{"formula": "In2GaAs3", "sg": "Imm2, orthorhombic", "case": "strained +4.5% in shear between [001] and [100]", "xc": "PBE", "remark": "without LO-TO splitting", "highest phonon wavenumber at q = 0 (without LO–TO splitting) [cm⁻¹]": 235}
{"formula": "WMoP3N", "sg": "Cm", "xc": "PET-MAD-S 1.6 (machine-learned potential)", "average volume per atom [A^3/atom]": 13.5}
{"formula": "ordered In0.5Ga0.5Se", "case": "isolated sheet, both in-plane lattice constants changed by +4%", "xc": "PBE+D3(BJ)", "lowest q = 0 optical phonon frequency ν_opt (minus sign if imaginary) [cm⁻¹]": 41.72}
{"formula": "NaAsF4", "sg": "R-3m, rhombohedral", "xc": "PET-MAD-S 1.6+D3(BJ) (machine-learned potential)", "formation energy [eV per atom]": -2.32}
{"formula": "TiSnS2Se2", "case": "sheet, on the lattice of HfSnS2Se2", "xc": "PBE", "work function [eV]": 6.08}
{"formula": "Na2Ba6BiAsO12", "sg": "R-3, rhombohedral", "xc": "LDA", "theoretical density [g/cm^3]": 6.388, "average nearest-neighbor distance [angstrom]": 2.192, "length of lattice vector a [angstrom]": 10.12, "cell length c [angstrom]": 11.83, "average As-site bond length (6 nearest neighbors) [angstrom]": 1.893}
{"formula": "Na2CdSnTe4", "sg": "I-42m", "xc": "PBEsol", "remark": "doubtful: the gap is so narrow that the bands may be inverted", "average electron effective mass [m0]": 0.21}
{"formula": "CoAl2", "sg": "P-3m1, trigonal", "xc": "PBEsol", "average volume per atom [A^3/atom]": 13.3}
{"formula": "pyrargyrite (silver orthothioantimonite)", "expt.": "volume = 21.91 Å³/atom (diffraction)", "xc": "PET-OMAD-S+D3(BJ) (machine-learned potential)", "average volume per atom [A^3/atom]": 19.8}
{"formula": "klockmannite cupric selenide", "sg": "P63/mmc, hexagonal", "case": "under an applied pressure of 2.5 GPa", "expt.": "CuSe (P63/mmc) at ambient pressure: volume = 19.31 Å³/atom (diffraction)", "xc": "PET-OMAD-S (machine-learned potential)", "average volume per atom [A^3/atom]": 18.8}
{"formula": "SnCu", "sg": "R-3m, rhombohedral", "xc": "PBE", "calculated Eg [eV]": 0.00}
{"formula": "CuSnF6", "sg": "R-3, rhombohedral", "case": "+2% uniaxial deformation along [0001], cell otherwise fixed", "xc": "PBE", "magnetic moment [μ_B/atom]": 0.12}
{"formula": "HfZrSi2", "sg": "P21/m", "case": "-0.5% biaxial strain in the (001) plane", "xc": "LDA", "DOS near EF (about ±0.2 eV) [states/eV per atom]": 0.247}
{"formula": "SrSnHf2O6", "sg": "P4/mmm", "xc": "PBEsol", "elastic stiffness c33 [GPa]": 367.1, "elastic stiffness c44 [GPa]": 71.07, "Poisson's ratio (Voigt–Reuss–Hill average)": 0.276, "longitudinal acoustic velocity (polycrystalline average) [km s⁻¹]": 6.181, "transverse wave speed cT in a polycrystalline solid [km s⁻¹]": 3.440, "Debye temperature from elastic constants [K]": 476.2}
{"formula": "AgHgClBr", "sg": "P3m1", "xc": "PET-OMat-S (machine-learned potential)", "remark": "without LO-TO splitting", "highest phonon wavenumber at q = 0 (without LO–TO splitting) [cm⁻¹]": 136}
{"formula": "aluminium antimonide", "expt.": "smallest direct gap = 2.27 eV (300 K)", "xc": "revPBE", "calculated Eg^dir [eV]": 1.244}
{"formula": "Mn2BiSb3O8", "sg": "Ama2, orthorhombic", "xc": "r2SCAN", "largest atomic spin magnetic moment [Bohr magnetons]": 4.510}
{"formula": "Ag3PbP7", "sg": "P21/m, monoclinic", "xc": "LDA", "average volume per atom [A^3/atom]": 19.5}
{"formula": "2H-AuAlO2", "sg": "P63/mmc, hexagonal", "case": "ε_biax = -1% in the (0001) plane", "xc": "SevenNet-0 (machine-learned potential)", "E_strain [meV/atom]": 2.051, "average of the two in-plane principal stresses (tension taken as positive) [GPa]": -2.887}
{"formula": "NbZr2O6", "sg": "I4/mmm, tetragonal", "xc": "revPBE", "remark": "doubtful: it includes the strain energy of another functional's geometry", "formation energy [eV per atom]": -2.96}
{"formula": "La2NiAlO6", "sg": "R-3, rhombohedral", "xc": "PBEsol", "magnetic moment [μ_B/atom]": 0.10}
{"formula": "ordered HgTe0.5S0.5", "sg": "P-4m2, tetragonal", "case": "with the lattice vectors of Cd2TeS", "xc": "PBE", "remark": "without LO-TO splitting", "highest phonon wavenumber at q = 0 (without LO–TO splitting) [cm⁻¹]": 206}
{"formula": "MnAu", "sg": "Pm-3m, cubic", "xc": "r2SCAN", "remark": "not the ground state", "magnetic moment [μ_B/atom]": 2.16}
{"formula": "indium(II) telluride", "sg": "P63/mmc, hexagonal", "expt.": "InTe (Fm-3m): volume = 29.22 Å³/atom (diffraction)", "xc": "PBE+D3", "average volume per atom [A^3/atom]": 36.6}
{"formula": "thallium monochloride", "sg": "Fm-3m, cubic", "expt.": "TlCl (CsCl structure, Pm-3m): smallest direct gap = 3.41 eV (4.2 K, X6+ to X6-)", "xc": "HSE06@PBE", "calculated Eg^dir [eV]": 3.287}
{"formula": "Li2TaSbO6", "sg": "R3, rhombohedral", "xc": "CHGNet 0.3.0+D3(BJ) (machine-learned potential)", "remark": "without LO-TO splitting", "highest phonon wavenumber at q = 0 (without LO–TO splitting) [cm⁻¹]": 680}
{"formula": "ZrWB4", "sg": "P-6m2", "xc": "SCAN", "remark": "doubtful: it includes the strain energy of another functional's geometry", "formation energy [eV per atom]": -0.46}
{"formula": "La3TiAl2O9", "sg": "Cmmm, orthorhombic", "case": "ε_biax = +1.6% in the (001) plane", "xc": "r2SCAN", "calculated Eg [eV]": 0.00}
{"formula": "SnTiN2", "sg": "R-3m", "xc": "PBE", "DOS near EF (about ±0.2 eV) [states/eV per atom]": 0.174, "mean Fermi velocity ⟨vF⟩ [10⁵ m/s]": 2.853}
{"formula": "InAgO", "sg": "Cmme, orthorhombic", "xc": "PBEsol", "formation energy [eV per atom]": -0.29}
{"formula": "Ge2ZrSiO6", "sg": "Amm2, orthorhombic", "xc": "PBE", "calculated Eg^dir [eV]": 3.135}
{"formula": "InLiO", "sg": "Pmmm, orthorhombic", "case": "under an applied pressure of 15 GPa", "xc": "PBEsol", "theoretical density [g/cm^3]": 6.659, "average nearest-neighbor distance [angstrom]": 2.050, "average Li-site bond length (2 nearest neighbors) [angstrom]": 1.990}